Calculated properties

Formula	Space group	Case	Theory	Remark	Result	measured
TaMoS2Te2	P-6m2	-1.6% uniaxial strain along [0001]	vdW-DF-cx	-	density of states within about 0.2 eV of the Fermi energy 0.801 states/eV per atom; energy relative to the unstrained structure 1.381 meV per atom; σ (uniaxial, tension positive) -1.034 GPa	-
Tl-2201 (Ba2CuO6Tl2)	I4/mmm	-1.5% biaxial strain parallel to (100)	PET-OMAD-S (machine-learned potential)	-	energy relative to the unstrained structure 3.017 meV per atom; mean biaxial stress (tension positive) -2.027 GPa	-
Zr3Ga2	P4/mbm	-	PW91	doubtful: it includes the strain energy of another functional's geometry	formation energy from the elements -0.5 eV per atom	-
HfSeTe	-	two-dimensional crystal	DFT (PBEsol)	-	work function Φ 4.8 eV	-
cubic perovskite LaO3Ti	-	-	DFT (PBEsol)	-	density of states within about 0.2 eV of the Fermi energy 0.385 states/eV per atom	-
NiPdPt2Si4	Pm	+1.5% (001) biaxial strain, out-of-plane dimension fixed	DFT (PBEsol)	-	avg. NN distance rNN 2.389 Å; minimum first-shell coordination distance d_min of Pd 2.424 Å; distance from palladium to the furthest atom in its first coordination sphere 2.890 Å	-
AuInMg2	Pmm2	+2% biaxial strain parallel to (010)	PET-OMat-S (machine-learned potential)	-	energy relative to the unstrained structure 4.091 meV per atom; mean biaxial stress (tension positive) 1.453 GPa	-
GaLiO2	P4/mmm	ε = +1.6% along [001], all other strain components zero	SevenNet-l3i5+D3(BJ) (machine-learned potential)	-	wavenumber of the lowest-lying optical phonon at the Brillouin zone centre (negative if imaginary) 115.3 cm-1	-
KLaO2	P63/mmc	pressure: 1.5 GPa	r2SCAN meta-GGA	-	average volume per atom 22 Å3/atom	KLaO2 (R-3m) at ambient pressure: volume = 18.49 Å³/atom (diffraction)
TaNb2C3	Immm	+2% biaxial strain in the (001) plane	PW91	-	average volume per atom 12 Å3/atom	-
InN4Sc2Y	I-4m2	+1.5% (001) biaxial strain, out-of-plane dimension fixed	DFT (PBEsol)	doubtful	one-third of the trace of the high-frequency dielectric tensor 10.60; n∞ (orientational average) 3.256	-
Pb4SSe3	Pmmm	-	DFT (PBE)	-	average volume per atom 29 Å3/atom	-
Bi4Eu2K4Sn	Cm	-	PBE+U	-	net magnetic moment μ 0.6 μB per atom	-
Ga4SSe3	-	two-dimensional crystal	DFT (PBEsol)	-	conduction-band effective mass 0.21 m_e	-
AuGaSSe	R3m	-	PBE+D3(BJ)	-	formation energy from the elements -0.3 eV per atom	-
N2NbTi	P4/mmm	-0.5% [001] uniaxial strain	DFT-LDA	-	computed band-gap energy 0.0 eV	-
pyrochlore Lu2O7Ti2	-	pressure: 4 GPa	DFT (PBEsol)	doubtful	hole conductivity effective mass (directional harmonic mean) 1.147 m_e	-
cubic perovskite LiO3Ta	-	-	GW (G0W0@PBE)	-	computed band-gap energy 3.5 eV	LiO3Ta (R3c): band gap = 4.8 eV (powder, UV-vis diffuse reflectance)
Mg2STe	P3m1	-1% biaxial strain parallel to (11-20)	DFT (PBEsol)	without LO-TO splitting	highest optical phonon frequency at Γ 349 cm-1	-
La2O3	P6/mmm	-	PBE+D3	-	one-third of the trace of the high-frequency dielectric tensor 3.664	La2O3 (P-3m1): electronic permittivity = 4 (refractive index squared)
TaW2	Fmmm	+2.4% uniaxial strain along [001]	DFT (PBEsol)	-	distance from tungsten to the furthest atom in its first coordination sphere 2.823 Å; average transverse strain -0.765 %	-
KLiNa2O2	I4mm	-	PBEsol+D4	-	wavenumber of the lowest-lying optical phonon at the Brillouin zone centre (negative if imaginary) 50.58 cm-1	-
wurtzite AlAs	P63mc	-	PBEsol+D3(BJ)	-	average volume per atom 22 Å3/atom	AlAs (F-43m): volume = 22.67 Å³/atom (diffraction)
WS3	Pm-3m	-	vdW-DF-C09	-	computed band-gap energy 0.0 eV	-